Calculated properties

With PBEsol, we obtain for breithauptite (nickel antimonide) a volume of 16.8 Å³/atom. In experiments on it, the volume is 17.22 Å³/atom (diffraction).

Calculations on wolframite-type ScTaO4 (space group P2/c) with PBEsol yield a density of 6.917 g/cm³, a mean distance to the nearest neighbour of 1.955 Å, a lattice constant a of 4.804 Å, a lattice constant b of 5.679 Å, a lattice constant c of 5.104 Å and a β of the conventional cell of 91.44 °.

Calculations on MgCu2-type Zn₂Zr (uniaxially strained by -3% along [001]) with PBEsol yield a calculated band gap of 0.00 eV. Experiment gives unstrained Zn2Zr (cubic Laves, MgCu2 type, Fd-3m) a band gap of 0 eV (a metal, no gap).

With PBEsol, we obtain for MoTaW₂ (space group No. 216) a density of states within about 0.2 eV of the Fermi level of 0.414 states/eV per atom, a mean Fermi velocity of 7.617 10⁵ m/s, a shear modulus (Hill average) of 127.9 GPa, a Young's modulus (Hill average) of 333.8 GPa, an elastic constant C11 of 490.9 GPa and an elastic constant C12 of 182.3 GPa.

With PBEsol on HSE06 bands with spin–orbit coupling, we obtain for InB2N2P (space group I-4m2) an electron mobility at 300 K (mean over directions) of 260.0 cm²/(V s), an electron mobility at 300 K (in the basal plane) of 278.8 cm²/(V s), an electron mobility at 300 K (along c) of 222.4 cm²/(V s), a hole mobility at 300 K (mean over directions) of 147.3 cm²/(V s), a hole mobility at 300 K (in the basal plane) of 181.5 cm²/(V s) and a hole mobility at 300 K (along c) of 78.96 cm²/(V s).

Calculations on anatase TiO2 (space group I41/amd) (+2% biaxial strain in the (001) plane) with r2SCAN yield a volume of 11.6 Å³/atom. In experiments on unstrained TiO2 (I41/amd), the volume is 11.17 Å³/atom (diffraction).

With r2SCAN, we obtain for AsBGaSb (space group No. 160) ((0001) in-plane biaxial strain of +1.6%) a volume of 21.1 Å³/atom.

Calculations on delafossite copper aluminum oxide (space group No. 166) (P = 4 GPa) with PBEsol yield a shear modulus (Hill average) of 83.75 GPa, a Young's modulus (Hill average) of 220.3 GPa, an elastic constant C11 of 325.3 GPa, an elastic constant C12 of 86.80 GPa and an elastic constant C13 of 105.9 GPa.

With PBEsol, we obtain for Ga₂Ge (space group No. 140) a formation energy of 0.12 eV/atom.

Calculations on SnSi3 (space group Fmm2) (-0.5% biaxial strain in the (001) plane) with r2SCAN yield an energy relative to the unstrained cell of 0.534 meV/atom and a mean in-plane stress, positive in tension of -0.690 GPa.

Calculations on Br₃CsHg (space group No. 221) with PBEsol yield a bulk modulus of 29 GPa.

Calculations on B2 ScZn (space group Pm-3m) with PBEsol (remark: without LO-TO splitting) yield a highest zone-center phonon of 203 cm-1.

With PET-OMAD-S (machine-learned potential), we obtain for Ag2CuIn (space group P-6m2) a volume of 17.0 Å³/atom.

Calculations on Ti2Ag (space group I4/mmm) with PET-OMAD-S (machine-learned potential) yield a volume of 16.5 Å³/atom.

With LDA, we obtain for BeSnS2 (space group P3m1) (on the lattice of BeZnS2) a density of states within about 0.2 eV of the Fermi level of 0.303 states/eV per atom.

With WC+SOC, we obtain for GeO2 (space group Fm-3m) a calculated band gap of 0.00 eV. Experimentally, GeO2 (rutile, P42/mnm) has a band gap of 4.68 eV.